compound	space group	experimental value	functional	result
Ca2In2O5	Pnma, #62	-	HSE06 hybrid DFT	calculated least direct gap 2.71 eV; density 5.06 g/cm³; energy above competing phases 55 meV/atom
Ge3P4	P-43m, #215	-	HSE06 hybrid DFT	calculated least direct gap 0.77 eV
LuCu6O8	Fm-3m, #225	-	r2SCAN+U+rVV10	calculated least direct gap 0.39 eV
Ag2MgSiSe4	I-4, #82	-	HSE06 hybrid DFT	calculated least direct gap 2.27 eV; calculated band gap with spin-orbit coupling 2.13 eV; density 4.79 g/cm³; energy above competing phases 0 meV/atom
Zn2SiS4	I-42m	-	HSE06 hybrid DFT	calculated least direct gap 4.38 eV
Ba8Ti3Nb4O24	P-3m1, #164	-	HSE06 hybrid DFT	calculated least direct gap 3.46 eV
Ba2CdTe3	Pnma, #62	-	HSE06 hybrid DFT	calculated least direct gap 2.20 eV; calculated band gap with spin-orbit coupling 1.94 eV
Mg3Cd2Se5	I-4m2	-	HSE06 hybrid DFT	calculated least direct gap 2.52 eV
CaNiP2O7	P-1, #2	-	r2SCAN+U	calculated least direct gap 4.37 eV
SnGeS3	P21/c, #14	band gap = 2.23 eV	r2SCAN+rVV10	calculated least direct gap 1.84 eV
Ti7SnO16	P1	-	r2SCANh	calculated least direct gap 3.78 eV; calculated band gap with spin-orbit coupling 3.77 eV; density 4.52 g/cm³; energy above competing phases 24 meV/atom
Ca3N2	R-3c, #167	Ca3N2 (α, anti-bixbyite, Ia-3): band gap = 1.55 eV; Ca3N2 (γ): density = 2.63 g/cm³ (X-ray)	HSE06 hybrid DFT	calculated least direct gap 1.84 eV; density 2.72 g/cm³; energy above competing phases 18 meV/atom
ZnGaSnSb3	Cm, #8	-	r2SCAN+rVV10	calculated least direct gap 0.19 eV; calculated band gap with spin-orbit coupling 0.00 eV
Bi3InS6	P21/m, #11	-	r2SCAN+rVV10	calculated least direct gap 1.51 eV
BiCd2SbO6	P21	-	HSE06 hybrid DFT	calculated least direct gap 2.98 eV; calculated band gap with spin-orbit coupling 2.84 eV
tetragonal CsAuI3 perovskite	I4/mmm	optical gap = 1.31 eV (distorted perovskite, optical reflectivity), band gap = 1.31 eV	HSE06 hybrid DFT	calculated least direct gap 0.80 eV; calculated band gap with spin-orbit coupling 0.73 eV